DFT results

compound; space group; theory; remark; result; measured
As2NiS4; Pnma; r²SCAN+rVV10; -; "largest local moment 1.35 Bohr magnetons; saturation magnetisation μ_0M_s 0.00 T; E(lowest non-FM order) − E(FM) -29 meV per magnetic atom"; -
Cu2Ru2O5; C2/m; DFT-r2SCAN; -; "largest local moment 0.67 Bohr magnetons; saturation magnetisation μ_0M_s 0.00 T; E(lowest non-FM order) − E(FM) -158 meV per magnetic atom"; -
double perovskite IrNiO6Sr2; P2_1/c; r²SCAN+U; -; "largest local moment 1.71 Bohr magnetons; saturation magnetisation μ_0M_s 0.00 T; E(lowest non-FM order) − E(FM) -15 meV per magnetic atom"; -
AlB2MoO6; R-3; r²SCAN+U; -; "largest local moment 1.86 Bohr magnetons; saturation magnetisation μ_0M_s 0.00 T; E(lowest non-FM order) − E(FM) -7 meV per magnetic atom"; -
Y3V4Ni2; Fddd; DFT-r2SCAN; -; "largest local moment 1.82 Bohr magnetons; saturation magnetisation μ_0M_s 0.00 T; Fermi-level spin polarization magnitude 0.00 %; E(lowest non-FM order) − E(FM) -92.2 meV per magnetic atom"; -
LaIn2; Imma; DFT-r2SCAN; -; "largest local moment 0.16 Bohr magnetons; saturation magnetisation μ_0M_s 0.05 T; Fermi-level spin polarization magnitude 3 %; E(lowest non-FM order) − E(FM) 17 meV per magnetic atom"; -
NbSe4Sn; P312; r²SCAN+rVV10; the magnetic order is undecided; "largest local moment 0.53 Bohr magnetons; saturation magnetisation μ_0M_s 0.07 T; Fermi-level spin polarization magnitude 52 %; E(lowest non-FM order) − E(FM) 0.0 meV per magnetic atom"; -
IrO7Ru2; P2_1/c; r²SCAN+rVV10; -; "largest local moment 0.69 Bohr magnetons; saturation magnetisation μ_0M_s 0.00 T; Fermi-level spin polarization magnitude 0.00 %; E(lowest non-FM order) − E(FM) -16 meV per magnetic atom"; -
Bi6Fe4O15; P1; r²SCAN+U; -; "largest local moment 3.79 Bohr magnetons; saturation magnetisation μ_0M_s 0.00 T; E(lowest non-FM order) − E(FM) -106 meV per magnetic atom"; -
Au2CmBr5; P-1; r²SCAN+rVV10; -; "largest local moment 6.76 Bohr magnetons; saturation magnetisation μ_0M_s 0.00 T; E(lowest non-FM order) − E(FM) -2 meV per magnetic atom"; -
YZrIrO6; P321; DFT-r2SCAN; -; "largest local moment 0.87 Bohr magnetons; saturation magnetisation μ_0M_s 0.00 T"; -
Fe5Nb2Zr; R3m; DFT-r2SCAN; -; "largest local moment 2.55 Bohr magnetons; saturation magnetisation μ_0M_s 1.01 T; Fermi-level spin polarization magnitude 28 %; E(lowest non-FM order) − E(FM) 33 meV per magnetic atom"; -
ZrMo2O5; Cmcm; DFT-r2SCAN; -; "largest local moment 0.89 Bohr magnetons; saturation magnetisation μ_0M_s 0.00 T; E(lowest non-FM order) − E(FM) -166 meV per magnetic atom"; -
CuLuO3; C2/m; r²SCAN+U; the magnetic order is undecided; "largest local moment 0.25 Bohr magnetons; saturation magnetisation μ_0M_s 0.09 T; Fermi-level spin polarization magnitude 55 %; E(lowest non-FM order) − E(FM) 1 meV per magnetic atom"; -
Ru2O5; C2/c; DFT-r2SCAN; -; "largest local moment 0.96 Bohr magnetons; saturation magnetisation μ_0M_s 0.00 T; E(lowest non-FM order) − E(FM) -105 meV per magnetic atom"; -
CMn5P2; C2/m; r²SCAN+rVV10; the magnetic order is undecided; "largest local moment 3.08 Bohr magnetons; saturation magnetisation μ_0M_s 1.60 T; Fermi-level spin polarization magnitude 21 %; E(lowest non-FM order) − E(FM) 4 meV per magnetic atom"; -
HoMnPS; P3m1; r²SCAN+rVV10; 4f moments left out; "largest local moment 3.95 Bohr magnetons; saturation magnetisation μ_0M_s 0.00 T; E(lowest non-FM order) − E(FM) -177 meV per magnetic atom"; -
AcFe3O7Sr; P2_1; DFT-r2SCAN; -; "largest local moment 3.57 Bohr magnetons; saturation magnetisation μ_0M_s 0.00 T; E(lowest non-FM order) − E(FM) -241 meV per magnetic atom"; -
BaFeTe3; Amm2; DFT-r2SCAN; the magnetic order is undecided; "largest local moment 2.92 Bohr magnetons; saturation magnetisation μ_0M_s 0.00 T; Fermi-level spin polarization magnitude 0.00 %"; -
GeMnO3; P6_3/mmc; DFT-r2SCAN; -; "largest local moment 4.25 Bohr magnetons; saturation magnetisation μ_0M_s 0.00 T; E(lowest non-FM order) − E(FM) -7 meV per magnetic atom"; GeMnO3 (orthopyroxene (enstatite type), Pbca): ordered moment 4.27 μB (for Mn, 4.2 K, first Mn sublattice, neutron diffraction)
BiGdO3; R-3; DFT-r2SCAN; -; "largest local moment 6.85 Bohr magnetons; saturation magnetisation μ_0M_s 0.00 T; E(lowest non-FM order) − E(FM) -3 meV per magnetic atom"; -
TiW4Mn5; Cmmm; DFT-r2SCAN; -; "largest local moment 3.90 Bohr magnetons; saturation magnetisation μ_0M_s 0.00 T; Fermi-level spin polarization magnitude 0.00 %"; -
Mo2O5Sr; Pmmm; DFT-r2SCAN; -; "largest local moment 0.71 Bohr magnetons; saturation magnetisation μ_0M_s 0.00 T; Fermi-level spin polarization magnitude 0.00 %; E(lowest non-FM order) − E(FM) -43 meV per magnetic atom"; -
Mn3P4RuTi; C2/m; r²SCAN+rVV10; -; "largest local moment 3.35 Bohr magnetons; saturation magnetisation μ_0M_s 0.02 T; Fermi-level spin polarization magnitude 28 %; E(lowest non-FM order) − E(FM) -56 meV per magnetic atom"; -
F5IrTi; C2/m; r²SCAN+U; the magnetic order is undecided; "largest local moment 0.40 Bohr magnetons; saturation magnetisation μ_0M_s 0.06 T; E(lowest non-FM order) − E(FM) 0.0 meV per magnetic atom"; -
CoCsO2; I-42d; r²SCAN+U; -; "largest local moment 2.72 Bohr magnetons; saturation magnetisation μ_0M_s 0.00 T; E(lowest non-FM order) − E(FM) -295 meV per magnetic atom"; CoCsO2 (Cmce): ordered moment 2.628 μB (for Co, 300 K, neutron powder diffraction)
GaHMn3; P4mm; DFT-r2SCAN; -; "largest local moment 2.79 Bohr magnetons; saturation magnetisation μ_0M_s 0.00 T; Fermi-level spin polarization magnitude 0.00 %; E(lowest non-FM order) − E(FM) -40 meV per magnetic atom"; -
Pd5V; Cmmm; DFT-PBEsol; the magnetic order is undecided; "largest local moment 0.56 Bohr magnetons; saturation magnetisation μ_0M_s 0.08 T; Fermi-level spin polarization magnitude 32 %; E(lowest non-FM order) − E(FM) 1 meV per magnetic atom"; -
AgCr; C2/m; DFT-r2SCAN; -; "largest local moment 3.24 Bohr magnetons; saturation magnetisation μ_0M_s 0.00 T; Fermi-level spin polarization magnitude 0.00 %; E(lowest non-FM order) − E(FM) -618 meV per magnetic atom"; -
FeMnO6Sc2; Pmn2_1; r²SCAN+U; the magnetic order is undecided; "largest local moment 3.87 Bohr magnetons; saturation magnetisation μ_0M_s 0.04 T; E(lowest non-FM order) − E(FM) -136 meV per magnetic atom"; -
Ca2CoN2Ni; P4_2/mnm; DFT-PBEsol; the magnetic order is undecided; "largest local moment 0.33 Bohr magnetons; saturation magnetisation μ_0M_s 0.04 T; Fermi-level spin polarization magnitude 18 %; E(lowest non-FM order) − E(FM) 1 meV per magnetic atom"; -
O6RuY2; P-3m1; DFT-r2SCAN; the magnetic order is undecided; "largest local moment 1.09 Bohr magnetons; saturation magnetisation μ_0M_s 0.22 T; Fermi-level spin polarization magnitude 100 %"; -